First-principles data

Formula	Space group	Case	Method	Remark	Result	expt.
lead holmium sulfide (PbHo2S4)	#62	-	r²SCAN+rVV10	4f moments left out	net spin moment 0.0 μ_B/atom	-
TlTaOI4	#5	-	r²SCAN+rVV10	without LO-TO splitting	ω_max(Γ) 468 cm⁻¹	-
Tl4SrSe3	I4/mcm	-	r²SCAN+rVV10	-	average electron effective mass 0.20 m0	-
protactinium rhenium oxide (PaReO6)	#148	-	r2SCAN	-	net spin moment 0.0 μ_B/atom	-
Li2Zn2GeTe5	#5	-	r2SCAN	-	ΔHf -0.6 eV per atom	-
zinc indium tin nitride (ZnIn2SnN4)	#31	-	r2SCAN	-	ΔHf -0.1 eV per atom	-
chalcopyrite ZnGeAs2	I-42d	-	HSE06 with spin-orbit coupling	-	computed electronic band gap 1.0 eV	band gap 1.15 eV
cesium tungstate (Cs2WO4)	#62	-	G0W0 from r²SCAN	-	computed direct–fundamental quasiparticle gap difference (G₀W₀, electron–hole interaction neglected) 0.00 eV	-
NHF6	#160	-	the Bethe-Salpeter equation (on r²SCAN's bands)	-	lowest singlet exciton binding energy from the Bethe–Salpeter equation 2.252 eV; first bright exciton energy above S1 0.000 meV; total oscillator strength of the lowest bright exciton 0.65 per nm³	-
Nb-W compound NbW	#65	-	r2SCAN	-	resistivity ρ at 300 K 11 micro-ohm cm	-
Ru6Ge5Sb3	#1	-	a learned potential, which relaxed it where DFT didn't	-	MLIP-relaxed volume 16.91 Å³/atom; ΔEf (MLIP-only relaxation) -0.280 eV per atom; energy relative to competing phases after MLIP-only relaxation 67 meV/atom	-
SbBO3	P21	-	rev-vdW-DF2	-	net spin moment 0.0 μ_B/atom	-
cubic perovskite potassium magnesium hydride	-	carriers: holes	a thermal average over PBEsol's bands (fitted to HSE06's)	-	conductivity effective mass of holes from the HSE06 band structure 0.698 m0	-
Tl2MgI2Cl2	#139	-	r²SCAN+rVV10	-	dn_avg/dP 39.14 10⁻³ per GPa; maximum stress-optic coefficient 41.95 per TPa; max. AOFM for longitudinal acoustic waves 119.7 10⁻¹⁵ s³/kg; Brillouin figure (n⁷p²/ρv)_max 1407.8 10⁻⁹ m² s/kg	-
Sr-Ni-Cu compound Sr2NiCu	#194	-	isotropic Eliashberg theory in r²SCAN	-	superconducting critical temperature Tc (isotropic Migdal–Eliashberg, r2SCAN) 0.0 K	-
potassium chromium hafnium sulfide (KCrHfS4)	#10	-	r2SCAN	-	net spin moment 0.0 μ_B/atom	-
copper molybdenum telluride (Cu2MoTe4)	#121	-	r2SCAN	-	crystal density 6.00 g/cm^3; decomposition energy ΔEd (compound minus competing phases) 24 meV/atom; cohesive energy of the solid 3.36 eV per atom	-
barium bismuth antimonide (Ba2Bi2Sb)	#44	-	PBEsol	-	logarithmic average phonon frequency ω_log 6.2 meV; defect-free London length λL 79 nm; clean-limit coherence length 78 nm; spread of SC gap Δ(k) over the FS 65 %; twice the first moment of the Eliashberg function α²F(ω) 58 meV²	-
Th2PPo	R-3m	-	PBEsol	-	V/N 28 Å³/atom	-
α-gallium fluoride	-	-	r²SCAN+rVV10	-	ΔHf -2.9 eV per atom	formation enthalpy -278 kcal/mol (single crystal, 298 K)
wurtzite-derived Mg2PN3	-	temperature: 300	Boltzmann equation in r²SCAN+rVV10	-	average lattice thermal conductivity at room temperature (r2SCAN+rVV10) 27.1 W/(m·K); worst-direction phonon thermal conductivity kph at room temperature (Boltzmann transport, r2SCAN) 21.84 W/(m·K); κph anisotropy ratio (max/min, 300 K, r2SCAN-BTE) 1.40; mean relative phonon linewidth at room temperature (BTE, r2SCAN) 0.9 %; off-diagonal share of the lattice thermal conductivity at room temperature from r2SCAN Boltzmann transport 1 %	-
zinc diarsenide (ZnAs2)	#14	-	HSE06	-	computed lowest direct bandgap 0.90 eV; crystal density 5.04 g/cm^3; decomposition energy ΔEd (compound minus competing phases) -90 meV/atom	band gap 1.05 eV (monoclinic, exciton optical spectroscopy), density 4.94 g/cm³ (monoclinic)
Ba2CdI3Br3	P31m	-	r²SCAN+rVV10	-	ΔHf -1.7 eV per atom	-
potassium sodium indium phosphide (K2NaInP2)	#72	-	r²SCAN+rVV10	-	computed electronic band gap 1.6 eV	-
lutetium niobium vanadium oxide (Lu4Nb3VO16)	#5	-	r²SCAN+rVV10	-	dn_avg/dP 4.73 10⁻³ per GPa; maximum stress-optic coefficient 69.3 per TPa; max. AOFM for longitudinal acoustic waves 5.92 10⁻¹⁵ s³/kg; Brillouin figure (n⁷p²/ρv)_max 182.9 10⁻⁹ m² s/kg	-
lanthanum aluminum bromide (La2Al2Br)	#194	-	r2SCAN	-	line resistivity at 8 nm linewidth and 300 K (square cross-section, r2SCAN) 42.8 micro-ohm cm	-
sodium aluminum sulfide (NaAlS2)	#140	-	r2SCAN	-	ΔHf -1.4 eV per atom	-
TeSeO4	Cc	-	r²SCAN+rVV10	-	net spin moment 0.0 μ_B/atom	-
rhodium dihydride (RhH2)	#186	-	r2SCAN	-	lowest optical phonon frequency ω_opt(Γ) 56 cm⁻¹; maximum phonon frequency ω_max at the Gamma point (no NAC) 1229 cm⁻¹	-
strontium antimonide (SrSb2)	#11	-	r²SCAN+rVV10	-	crystal density 5.76 g/cm^3; decomposition energy ΔEd (compound minus competing phases) -9 meV/atom; cohesive energy of the solid 3.33 eV per atom; DOS at EF 0.03 per eV per atom	-
potassium dichloroiodate (KICl2)	#123	-	r²SCAN+rVV10	-	ΔHf -1.2 eV per atom	-
Y-Co-Ga compound YCoGa2	#63	compare: mixture	LDA against the same mixture	-	formation energy with respect to competing phases (LDA) -52 meV/atom	-